Computed values

Task: estimate the DFT (LDA) result for BaHI (space group P4/nmm).
Answer: volume 26.4 Å³/atom
Experimentally, BaHI (P4/nmm) has a volume of 30.56 Å³/atom (diffraction).

Q: What does PBE+D3(BJ) give for ordered SnS1.5Se0.5 (space group Cm) (Cm ordering, 42% unlike pairs)?
A: The density is 4.900 g/cm³, the mean distance to the nearest neighbour is 2.607 Å, the lattice constant a is 24.31 Å, the lattice constant b is 3.714 Å, the lattice constant c is 6.419 Å and the β of the conventional cell is 105.2 °.

Task: estimate the vdW-DF-C09 result for InSbSe2Te (space group R3m).
Answer: calculated band gap 0.18 eV

Task: estimate the DFT (LDA) result for GaMn3N (space group Pm-3m).
Answer: density of states within about 0.2 eV of the Fermi level 0.734 states/eV per atom, spin polarisation near the Fermi level -25.49 % and largest spin moment on one atom 1.014 μB
When it is measured, the ordered moment is 2.34 μB (cubic, for Mn, 4.2 K).

Q: What does DFT-PBE give for Co2ZrSi2 (space group I4/mmm) (+3% biaxial strain in the (001) plane) (remark: doubtful: it includes the strain energy of another functional's geometry)?
A: The energy relative to the unstrained cell is 7.066 meV/atom.

Task: estimate the PET-OMat-S (machine-learned potential) result for CoHfRuSi2 (space group Cmme).
Answer: formation energy -0.72 eV/atom

Q: What does CHGNet 0.3.0 (machine-learned potential) give for cubic HfO3Pb (space group Pm-3m)?
A: The lowest optical phonon at the zone centre (negative if imaginary) is -137.7 cm⁻¹.

Task: estimate the rev-vdW-DF2 result for CuAlSe2 (space group Amm2) (-1% biaxial strain in the (001) plane).
Answer: density of states within about 0.2 eV of the Fermi level 0.190 states/eV per atom, mean Fermi velocity 8.656 10⁵ m/s, energy relative to the unstrained cell 2.574 meV/atom and mean in-plane stress, positive in tension -2.023 GPa

Q: What does DFT-PBEsol give for AlAsIn2Sb2 (space group P3m1) (+2.4% biaxial (0001) strain at constant perpendicular cell length)?
A: The energy relative to the unstrained cell is 11.44 meV/atom and the mean in-plane stress, positive in tension is 2.633 GPa.

Task: estimate the MACE-MPA-0 (machine-learned potential) result for ordered Ba0.5Sr0.5ZrO3 (space group Cmmm).
Answer: volume 15.0 Å³/atom

Task: estimate the DFT-PBEsol result for AsTe (space group Fm-3m).
Answer: volume 24.9 Å³/atom

Task: estimate the PBE+U result for BaF7V (space group P2_1/m).
Answer: largest spin moment on one atom 0.000 μB